[r2SCAN] ordered Zn0.5Hg0.5S0.5Se0.5 [Pmm2], +1.5% (001) biaxial strain: calculated minimum direct band gap = 0.526 eV
[PBE] SiAl2 [P-3m1], same cell size and shape as GaAl2 (remark: without LO-TO splitting): highest optical phonon frequency at Γ = 207 cm⁻¹
[MACE-MPA-0 (machine-learned potential)] Zr7NiSi8 [Pm]: formation energy from the elements = -0.8 eV atom⁻¹
[PBE] Cu2CoAl [P3m1], same cell size and shape as Ir2CoAl (remark: doubtful): maximum spin magnetic moment on a single atom = 1.263 Bohr magnetons
[PBEsol] Heusler FeCo2In [Fm-3m], +3% biaxial strain in the (001) plane, other dimensions held (remark: doubtful): density of states N(E) averaged over approximately EF ± 0.2 eV = 0.412 states/eV per atom, spin polarization ratio near the Fermi energy = 3.83 %
[r2SCAN] BiScO3 (bismuth scandate) [P3m1], same cell size and shape as LuScO3: calculated minimum direct band gap = 1.946 eV
[HSE06] tetragonal BTO, uniaxial [001] strain of -2%: calculated minimum direct band gap = 3.698 eV; vs measured: unstrained BaTiO3 (tetragonal, P4mm): smallest direct gap 3.13 eV (single crystal, 298 K, from k^2 extrapolation, optical absorption edge)
[PBEsol] WCrN2 [P-3m1] (remark: doubtful): mean atomic volume = 9 Å3/atom
[HSE06] Sr2SnTiO6 [P4/mmm]: calculated minimum direct band gap = 3.799 eV
[r2SCAN] AuCu3-type LaPd3 (remark: doubtful): density of states N(E) averaged over approximately EF ± 0.2 eV = 0.230 states/eV per atom, mean magnitude of the group velocity on the Fermi surface = 7.871 10⁵ m/s
[PBEsol+D3(BJ)] ordered AlP0.5As0.5 [P3m1], +1.2% (0001) biaxial strain: elastic strain energy = 3.380 meV/atom, average in-plane stress (tensile positive) = 2.107 GPa
[PET-MAD-S 1.6 (machine-learned potential)] ordered W0.5Mo0.5N [P63/mmc]: bulk modulus = 306 GPa
[PBE] Ag5CuSn2 [Pmm2]: mean atomic volume = 19 Å3/atom
[LDA] Ti4ZnSnN2 [P-6m2], -1% (0001) biaxial strain: mean atomic volume = 13 Å3/atom
[r2SCAN] Lu2AgTl [Fm-3m], at 1.5 GPa (remark: doubtful: the pseudopotential, basis or grid may have caused an error): frequency of the lowest Γ-point optical mode (negative values denote imaginary frequencies) = 69.11 cm⁻¹
[r2SCAN] VMoSSe3 [P3m1]: maximum spin magnetic moment on a single atom = 1.085 Bohr magnetons
[PET-OMAD-S+D3(BJ) (machine-learned potential)] PbCdI4 [P3m1], +1.2% (0001) biaxial strain (remark: without LO-TO splitting): highest optical phonon frequency at Γ = 137 cm⁻¹
[PBEsol+SOC] AuPbO2 [P63/mmc]: density of states N(E) averaged over approximately EF ± 0.2 eV = 0.363 states/eV per atom
[PBEsol] CaCu2Si2 [I4/mmm]: density of states N(E) averaged over approximately EF ± 0.2 eV = 0.302 states/eV per atom, direction-averaged Drude plasma frequency = 5.923 eV, intraband plasma energy for polarisation parallel to the basal plane = 5.529 eV, Drude ħω_p (c-axis component) = 6.641 eV, orientation-averaged ρλ product = 11.95 10⁻¹⁶ Ω m², in-plane ρλ product = 13.69 10⁻¹⁶ Ω m²
[r2SCAN] ordered Si2.5Ge0.5C2 [Imm2], uniaxial [010] strain of -3%: first-shell Si bond distance (max.) = 1.935 Å, average lateral strain = 0.650 %
[r2SCAN] Ru2PdNi2Si10 [R3m]: mean atomic volume = 14 Å3/atom
[PBEsol] cubic perovskite CaFeO3 [Pm-3m]: density of states N(E) averaged over approximately EF ± 0.2 eV = 0.225 states/eV per atom, spin polarization ratio near the Fermi energy = -33.71 %
[HSE06@PBE] Ga4Al2P3Sb3 [P-4m2]: calculated energy gap = 0.9 eV
[PBEsol] Ga3As2Sb [C222]: formation energy from the elements = -0.2 eV atom⁻¹
[PBE] Ti2O3 (titanium sesquioxide) [R-3m]: formation energy from the elements = -2.5 eV atom⁻¹; vs measured: Ti2O3 (trigonal, R-3c): formation enthalpy -1521 kJ/mol, or -3.153 eV/atom (298 K)
[LDA] gamma-MoC [P-6m2]: density of states N(E) averaged over approximately EF ± 0.2 eV = 0.208 states/eV per atom, mean magnitude of the group velocity on the Fermi surface = 5.762 10⁵ m/s
[PBE] TbFe3Ge9 [R32]: formation energy from the elements = -0.1 eV atom⁻¹
[LDA] Ag2CoSn [Fm-3m] (remark: doubtful): formation energy from the elements = 0.3 eV atom⁻¹
[MACE-MPA-0 (machine-learned potential)] W4CoP [P4/mcc]: frequency of the lowest Γ-point optical mode (negative values denote imaginary frequencies) = 57.12 cm⁻¹
[AM05] Pb2ZrNbO6 [R3m] (remark: doubtful: it includes the strain energy of another functional's geometry): formation energy from the elements = -2.2 eV atom⁻¹
[HSE06] CuAu-ordered GaP0.5As0.5: calculated energy gap = 1.7 eV; vs measured: GaP0.5As0.5 (alloy, F-43m): band gap 2.0 eV (300 K)
[PBE] ordered Sn0.5Ge0.5O2 [P21212]: lattice parameter a = 4.569 Å, lattice parameter b = 5.104 Å, unit-cell edge length c = 5.625 Å, mass per unit volume = 6.464 g/cm³, mean NN distance = 1.945 Å